Calculated properties

formula	symmetry	system	experimental value	functional	remark	result
LiO2Cl	Cmcm	at a pressure of 3 GPa	-	DD-r2SCANH	-	computed smallest direct gap 7.406 eV
Hf2ZrRh	P4/mmm	-	-	optB88-vdW	without LO-TO splitting	highest zone-center phonon 184 cm⁻¹
NaLaTe2	R-3m	-	-	PET-OMat-S+D3(BJ) (machine-learned potential)	-	lowest optical phonon at the zone centre (negative if imaginary) 91.28 cm⁻¹
wurtzite BeS	P63mc	-	-	DFT (PBEsol)	-	lowest optical phonon at the zone centre (negative if imaginary) 156.9 cm⁻¹; mean lattice thermal conductivity at 300 K 149.0 W/(m K); lattice thermal conductivity across the c axis at 300 K 153.0 W/(m K); lattice thermal conductivity along the c axis at 300 K 141.0 W/(m K); mean lattice thermal conductivity at 300 K with a single isotope of each element 161.8 W/(m K)
MgZr2C	R-3m	on the lattice of MgTi2C	-	DFT (PBEsol)	doubtful	Drude plasma energy (in the basal plane) 3.405 eV
NaMg2AlSe4	I-42m	-	-	DFT (PBEsol)	-	electron effective mass 0.20 electron masses
Cd7S2Se2Te3	R3m	lattice fixed to that of Hg7S2Se2Te3	-	HISS+SOC	-	computed smallest direct gap 0.813 eV
kesterite-type MgCu2SnSe4	-	+3% [110]/[001] shear strain	-	DFT (r2SCAN)	-	mean distance to the nearest neighbour 2.455 Å; shortest distance from Cu to its first shell of neighbours 2.410 Å; longest distance from Cu to its first shell of neighbours 2.435 Å
La3CoSn	Pm-3m	-	-	DFT (r2SCAN)	without LO-TO splitting	highest zone-center phonon 122 cm⁻¹
HgGa2S2Se2	C2	-	-	DFT (PBEsol)	doubtful	static dielectric constant 12.5
CdN6	C2	-	CdN6 (Pbca): bulk modulus 29 GPa	PET-MAD-S 1.6 (machine-learned potential)	doubtful: the cell is unstable against strain in DFT	bulk modulus 17 GPa
CdLaZnIn2	I4mm	-	-	vdW-DF3-opt1	-	formation energy -0.38 eV per atom
PtPdSi4	P4/mmm	-	-	HISS	without LO-TO splitting	highest zone-center phonon 422 cm⁻¹
Sc3As2S	P-3m1	-	-	DFT (PBEsol)	-	lowest optical phonon at the zone centre (negative if imaginary) 123.7 cm⁻¹; resistivity from phonons at 300 K (in the basal plane) 19.25 μΩ cm; resistivity from phonons at 300 K (along c) 21.45 μΩ cm; electron-phonon coupling constant λ 0.257; electrons' mean free path at 300 K 9.692 nm
CsLiTe	Pnma	-	-	HISS	-	computed smallest direct gap 3.326 eV
SrSiF6	R-3	-	-	PET-MAD-S 1.6 (machine-learned potential)	-	formation energy -3.80 eV per atom
TiRh2	Cmmm	+0.5% biaxial strain in the (001) plane	-	hybrid DFT (HSE06)	-	density of states within about 0.2 eV of the Fermi level 0.459 states/eV per atom; energy relative to the unstrained cell 0.720 meV/atom; mean in-plane stress, positive in tension 1.732 GPa
HfSn3O8	P-4m2	uniaxially strained by -1.5% along [001]	-	DD-r2SCANH	-	computed band gap 5.29 eV
In2GaAl2N5	I-4m2	-	-	OFR2	-	hole mass (harmonic mean over directions) 0.335 m_e
beta-HfMo2O8	C2/c	under biaxial strain of +1% in the (001) plane	-	hybrid DFT (HSE06)	-	lowest optical phonon at the zone centre (negative if imaginary) 66.02 cm⁻¹
ZrV4W	F-43m	-	-	DFT (PBEsol)	-	bulk modulus 198 GPa
Mn3Ga	Fm-3m	-	-	DFT-LDA	not the ground state; doubtful: it includes the strain energy of another functional's geometry	formation energy 0.37 eV per atom
MgTi2Sn	P4/mmm	lattice fixed to that of MgSc2Sn	-	DFT-LDA	-	computed band gap 0.00 eV
BaZrAs2O8	P-3m1	-	-	DFT (PBEsol)	-	elastic Debye temperature 368.3 K
TiNbIn2	P4/mmm	-	-	PBEsol+DMFT	-	computed band gap 0.00 eV
trigonal Se	-	-	volume 27.10 Å³/atom (diffraction)	r2SCAN+rVV10	doubtful: it relaxed to a cell whose proportions differ from the given one's by over 8%	volume 26.8 Å³ per atom
Y4Ti4Si3Ge	I4mm	-	-	DFT (PBEsol)	-	density of states within about 0.4 eV of the Fermi level 1.084 states/eV per atom; shear modulus (Hill average) 49.50 GPa; Young's modulus (Hill average) 126.7 GPa; highest zone-centre vibration of the computed cell 312.2 cm⁻¹; energy of mixing from YTiGe and YTiSi in the P4/nmm structure -0.199 meV/atom; Poisson's ratio (Hill average) 0.279
AgAu2TeSe3I	Cm	uniaxially strained by +1.5% along [001]	-	PET-OMAD-S (machine-learned potential)	without LO-TO splitting	highest zone-center phonon 216 cm⁻¹
AuPd5As	P4/mmm	-	-	optB88-vdW	-	density of states within about 0.2 eV of the Fermi level 0.476 states/eV per atom
chalcopyrite MgSiP2	-	-	-	DFT (PBEsol)	-	bulk modulus 76 GPa
Cd2Sc3InO8	R-3m	-	-	hybrid DFT (HSE06)	-	computed smallest direct gap 4.102 eV
Sc4AlC2Sb	P-6m2	-	-	r2SCAN+D3(BJ)-ATM+SOC	doubtful: it includes the strain energy of another functional's geometry	formation energy -0.75 eV per atom